Computed values

SnPb3S4 in C2/m was studied in PET-MAD-S 1.6 (machine-learned potential), where its volume equals 26.3 Å3/atom.
Within PBEsol, VTl2F6 in Fm-3m is found to have a volume of 16.8 Å3/atom.
Within SevenNet-l3i5 (machine-learned potential), GaAlInBP4 in Pm is found to have a volume of 19.4 Å3/atom.
Within MACE-MPA-0 (machine-learned potential), wurtzite CdO is found to have a volume of 17.0 Å3/atom. In the lab, CdO (Fm-3m) shows a volume of 12.95 Å³/atom (diffraction).
Within r2SCAN+rVV10, PbSn3ZnNi2 in Cm is found to have a volume of 19.8 Å3/atom.
Ga2IrV5 in I4/mmm was studied in r²SCAN, where its volume equals 13.6 Å3/atom.
Within PBEsol, Hf3ZrC2Sn2 in P3m1 is found to have a volume of 17.1 Å3/atom.
Co3Si2Ge2 in Cm was studied in SevenNet-0 (machine-learned potential), where its volume equals 13.3 Å3/atom.
Within HISS, Mn3CdGe2 in P6/mmm (remark: doubtful) is found to have a volume of 20.1 Å3/atom.
Within EAM (force field), AlCuCo3 in P2/m is found to have a volume of 12.2 Å3/atom.
Within HSE06+D3(BJ), Li2IrI6 in P-31m is found to have a volume of 28.5 Å3/atom.
Pd4TiZrHf2Ge8 in I4mm was studied in r²SCAN, where its volume equals 16.8 Å3/atom.
Y3Ca in P-6m2 was studied in PBEsol, where its volume equals 33.0 Å3/atom.
Within MACE-MPA-0 (machine-learned potential), AuKC2 in C2/m is found to have a volume of 24.4 Å3/atom.
MgCdSe2 in R-3m was studied in MACE-MPA-0 (machine-learned potential), where its volume equals 22.3 Å3/atom.
Within vdW-DF2, AgLiK2Se2 in P-4m2 is found to have a volume of 27.6 Å3/atom.
Within PET-OMAD-S (machine-learned potential), AlGaSTeSe in P1 is found to have a volume of 25.7 Å3/atom.
Within r²SCAN, CuFrAs in C2/m is found to have a volume of 32.6 Å3/atom.
Within HSE06, CdAg2GeTe4 in I-4 is found to have a volume of 32.5 Å3/atom.
Within MACE-MPA-0 (machine-learned potential), PdBaSbO6 in P312 is found to have a volume of 16.2 Å3/atom.
Ga3InSe3S in Pm was studied in HSE06+D3, where its volume equals 25.5 Å3/atom.
InAl2B2As5 in R3m was studied in r2SCAN+D3(BJ), where its volume equals 20.0 Å3/atom.
Within SevenNet-l3i5 (machine-learned potential), WP in P-6m2 is found to have a volume of 14.5 Å3/atom. As measured, WP (Pnma) has a volume of 14.39 Å³/atom (diffraction).
NaKRb4As2 in P-6m2 was studied in PET-OMat-S (machine-learned potential), where its volume equals 40.0 Å3/atom.